Computed values

PET-OMAD-S+D3(BJ) (machine-learned potential) gives defect chalcopyrite zinc gallium sulfide a V/N of 20 A^3/atom.

PET-MAD-S 1.6 (machine-learned potential) predicts that rhombohedral SiGe (R3m, #160) (under biaxial strain of +2.4% in the (0001) plane) has a frequency of the lowest Γ-point optical mode (negative values denote imaginary frequencies) of 103.8 cm⁻¹.

PW91 gives Zr6C5N (P-3m1) a D(E) averaged from about 0.4 eV below to about 0.4 eV above EF of 0.173 states/eV per atom.

PBEsol gives trigonal GaAlN2 (P3m1, #156) an εs of 9.

GW (G₀W₀@PBE) gives trigonal WMoSeTe2S (P3m1, #156) (remark: doubtful) a calculated Eg of 0.6 eV.

PBEsol gives SrHF (F-43m) (on the lattice of BaHF) (remark: without LO-TO splitting) a highest Γ-point phonon frequency of 634 cm⁻¹.

PBE predicts that orthorhombic zirconium(IV) oxide (Pca21, #29) has an enthalpy of formation of -3.4 eV atom⁻¹. When ZrO2 (α, monoclinic, P21/c) is measured, the formation enthalpy is -263.04 kcal/mol, or -3.8022 eV/atom (single crystal, 298.15 K).

PBE predicts that Li2TaNbO6 (P4/m) has a Hill shear modulus of 99.02 GPa, an isotropic Young's modulus in the Voigt–Reuss–Hill (VRH) scheme of 242.5 GPa, an elastic stiffness c11 of 237.4 GPa, an elastic stiffness c12 of 103.8 GPa and an elastic stiffness c13 of 50.19 GPa.

MACE-MPA-0 (machine-learned potential) predicts that orthorhombic Sn2GeSiO8 (Pmmm, #47) (under biaxial strain of +2% in the (100) plane) has a ΔE vs. the undeformed cell of 7.632 meV per atom and a mean biaxial stress (tension positive) of 5.434 GPa.

PBE+D3 predicts that a 2D sheet of MgPbO2 (isotropic in-plane strain of +3%) (remark: doubtful) has an ionisation energy of 4.4 eV.

Stillinger-Weber (force field) predicts that trigonal Zn2SSe (P3m1, #156) has a V/N of 21 A^3/atom.

PBEsol predicts that rutile VO2 (P42/mnm) (at 3 GPa) has a net magnetization of 0.3 μ_B/atom.

PET-OMat-S (machine-learned potential) predicts that orthorhombic Ir4Ni2Ge3 (Amm2, #38) has a bulk modulus B of 214 GPa.

WC gives rhombohedral InYN2 (R3m, #160) a V/N of 17 A^3/atom.

RPBE gives orthorhombic FePtNi2 (Pmma, #51) (uniaxial ε_[100] = +2.4%, ε⊥ = 0) a net magnetization of 1.2 μ_B/atom.

HSE06@PBE gives trigonal LaLuY2O6 (P3m1, #156) (-2.25% equibiaxial strain in (0001), other strain components zero) a calculated direct gap Eg,dir of 6.302 eV.

vdW-DF-cx predicts that cubic Zr3Sc (Pm-3m, #221) (shear strain of +1.12% between the [110] and [001] directions) has an electronic density of states at the Fermi level N(EF) of 1.623 states/eV per atom.

PBEsol gives Cs2AgSbCl6 double perovskite (Fm-3m) a calculated direct gap Eg,dir of 2.260 eV.

PBE+D3(BJ) gives Na3As-type trilithium phosphide a calculated Eg of 0.7 eV.

rev-vdW-DF2 gives 2H-MoTe2 (P63/mmc) (at 0.5 GPa) a V/N of 25 A^3/atom. Experiment gives MoTe2 (P63/mmc) at ambient pressure a volume of 24.96 Å³/atom (diffraction).

PET-MAD-S 1.6 (machine-learned potential) predicts that Hf3CN2 (P-3m1) has a V/N of 12 A^3/atom.

LDA predicts that AlCl3 (R-3c) has an elastic stiffness c33 of 121.7 GPa and an elastic stiffness c44 of 46.92 GPa.

PBE+D3(BJ) predicts that trigonal Hf3S4Se2 (P-3m1, #164) (+1.5% equibiaxial strain in (0001), other strain components zero) has a ΔE vs. the undeformed cell of 4.664 meV per atom and a mean biaxial stress (tension positive) of 2.291 GPa.

PBE+D4 predicts that InGaN2 (R-3m) (at 16 GPa) (remark: without LO-TO splitting) has a highest Γ-point phonon frequency of 630 cm⁻¹.